Calculated properties

V5Se4 [I4/m], (110) surface, 19.5 Å film by HSE06 => E$_{vac}$ − E$_F$ 3.95 eV
AgSbGa$_2$S$_5$ [No. 156], nanosheet, layer number N = 1 by rev-vdW-DF2 => average distance from each atom to its closest neighbor 2.406 Å, vertical distance between the top and bottom atoms 12.72 Å, cell parameter a 3.808 Å
full-Heusler ZrNi$_2$Sn by LDA => atomic volume 14.8 A^3/atom; vs measured: volume = 15.38 Å³/atom (diffraction)
Rb$_2$VSe$_5$ [No. 5] by HISS (remark: not the ground state) => largest single-site spin moment (m$_{max}$) 1.202 μ_B
ordered PtS$_{0.75}$Te$_{1.25}$ [No. 156], Br dopant on a Te site (site 2 of 5), 1 of 20 replaced by r2SCAN+D3(BJ) => mean density of states in a window of roughly ±0.4 eV centred on E$_F$ 0.330 states/eV per atom
Mo$_2$WMn$_6$Si$_3$ [No. 12] by PET-OMat-S (machine-learned potential) => atomic volume 12.1 A^3/atom
Ni$_{12}$Zn$_3$Ge [No. 229] by MACE-MPA-0 (machine-learned potential) => Voigt–Reuss–Hill shear modulus 66.36 GPa, Young's modulus (Voigt–Reuss–Hill average) 175.4 GPa, maximum zone-centre phonon frequency ω$_{max}$ of the modelled cell 252.6 cm⁻¹, excess enthalpy over a mechanical mixture of Pm$\bar{3}$m Ni$_3$Ge and Pm$\bar{3}$m Ni$_3$Zn -8.101 meV/atom, Poisson's ratio ν$_H$ in the Hill approximation 0.321, polycrystalline longitudinal elastic wave velocity v$_l$ 5.343 km/s
La$_2$Ni$_2$Sn (100) surface [No. 127], 7.5-Å-thick slab by PBEsol => surface energy 1.23 J m⁻²